B1 NpSb by hybrid DFT (HSE06) → volume 30.2 Å³ per atom; vs experimental value: volume = 30.58 Å³/atom (diffraction)